According to SevenNet-l3i5 (machine-learned potential), Co2PdNi4 (R3m) has an elastic stiffness coefficient c44 of 73.27 GPa, a Poisson's ratio (Voigt–Reuss–Hill average) of 0.341, a longitudinal sound velocity vl (polycrystalline) of 6.204 km s⁻¹, a polycrystalline transverse sound velocity of 3.047 km s⁻¹ and a Debye temperature derived from elastic moduli of 451.0 K.

At the HSE06 level, a neutral W monovacancy (V_W) in ordered W0.25Mo0.75 (Pm-3n) (32-atom cell) shows a density of states N(E) averaged over approximately EF ± 0.4 eV of 0.484 states/eV per atom.

At the GGA-PBEsol level, the (10-11) face of Pt2CuIn4 (R-3m) (3.7 Å film) shows a surface energy σ of 0.84 J m⁻².

According to r2SCAN+rVV10, the (010) face of WAlO4 (Cmmm) (13.3 Å film) has a density of states N(E) averaged over approximately EF ± 0.2 eV of 0.307 states/eV per atom.

At the HSE06 level, Ir4Rh6NiPt3 (P1) shows a heat of formation of 0.02 eV per atom.

According to r2SCAN+rVV10, Ti4RuNi3Si4 (Pm) has a density of states N(E) averaged over approximately EF ± 0.4 eV of 0.640 states/eV per atom.

According to SCAN+rVV10, a neutral Sr monovacancy (V_Sr) (16-fold site) in Sr5Al5Sn (P-6m2) (44-atom cell, from the pure elements) (remark: doubtful: it includes the strain energy of another functional's geometry) has a defect formation enthalpy ΔHf of 1.73 eV.

At the GGA-PBEsol level, Ba2Sr4Bi3O2 (I4/mmm) (remark: without LO-TO splitting) shows a highest optical phonon frequency at Γ of 301 cm⁻¹.

At the GGA-PBEsol level, NaAgTe2O7 (Imma) shows a density of states N(E) averaged over approximately EF ± 0.4 eV of 0.177 states/eV per atom and a mixing energy relative to Ag2Te2O7 and Na2Te2O7 in the Imma structure of -4.149 meV/atom.

According to HSE06, the (100) surface of AgCu7 (I4/mmm) (3.7 Å film) has a computed band gap Eg of 0.00 eV.

According to GGA-PBEsol, ordered In0.4Ga0.2Al0.4As (C2/m) has a density of states N(E) averaged over approximately EF ± 0.4 eV of 0.458 states/eV per atom.

At the PET-OMat-S (machine-learned potential) level, WMoSi2 (P4mm) shows an elastic stiffness coefficient c44 of 195.5 GPa, a Poisson's ratio (Voigt–Reuss–Hill average) of 0.223, a longitudinal sound velocity vl (polycrystalline) of 6.598 km s⁻¹, a polycrystalline transverse sound velocity of 3.939 km s⁻¹ and a Debye temperature derived from elastic moduli of 536.2 K.

According to HSE06, neutral Te on the Se site (Te_Se) (site 3 of 5) in ordered Cd0.875Zn0.125Se0.625Te0.375 (P3m1) (48-atom cell) has an average outward displacement of the defect's nearest neighbors of 0.136 angstrom and a maximum atomic displacement in the host lattice of 0.139 angstrom.

At the r²SCAN level, chalcopyrite copper aluminum ditelluride shows a computed largest gap near EF of 1.655 eV and a computed gap between the highest occupied and lowest unoccupied levels of 1.655 eV. In the lab, it shows a band gap of 2.06 eV.

At the GGA-PBEsol level, a neutral Pt monovacancy (V_Pt) (site 2 of 5) in Pt5Cu6 (P1) (33-atom cell, Pt-rich) shows a defect formation enthalpy ΔHf of 1.45 eV.

According to PET-OMat-S+D3(BJ) (machine-learned potential), a neutral Te monovacancy (V_Te) (6-fold site) in Te2Se (R3m) (48-atom cell, Te-rich) has a defect formation enthalpy ΔHf of 0.89 eV.

At the GGA-PBEsol level, the (100) surface of PdAu6In2 (C2/m) (8.9 Å film) shows a work function Φ of 4.59 eV.

According to PET-MAD-S 1.6 (machine-learned potential), a Sn substitutional on Al (Sn_Al) (next to 3 Mg and 6 Y) in MgYAl (P31m) (1 in 9) has a substitution energy E_sub of -1.13 eV.

According to PBEsol+D3, ordered Ba0.75Sr0.25Po (Pm-3m) has a mean atomic volume of 41.8 Å3/atom.

At the r²SCAN level, Ba6TiO8 (Fm-3m) (remark: doubtful: two programs disagree under PBEsol) shows a heat of formation of -2.93 eV per atom.

According to GGA-PBEsol, a Mn substitutional on Fe (Mn_Fe) in Sc2Fe3Ir (P63/mmc) (1 in 18) (remark: doubtful) has a density of states N(E) averaged over approximately EF ± 0.4 eV of 0.962 states/eV per atom, a total spin moment per cell of 0.100 μ_B and a maximum spin magnetic moment on a single atom of 1.451 μ_B.

According to GGA-PBEsol, SmRh (Pm-3m) has a mean atomic volume of 20.0 Å3/atom. Experimentally, it has a volume of 20.82 Å³/atom (diffraction).

According to HISS+SOC, the (11-20) face of Hf2S (dihafnium sulfide) (P-3m1) (8.5 Å film) (remark: doubtful: it includes the strain energy of another functional's geometry) has a surface energy σ of 1.98 J m⁻².

At the r²SCAN level, a neutral Ge monovacancy (v_Ge) in V7Ge (I4/mmm) (32-atom cell) shows an average outward displacement of the defect's nearest neighbors of -0.143 angstrom and a maximum atomic displacement in the host lattice of 0.143 angstrom.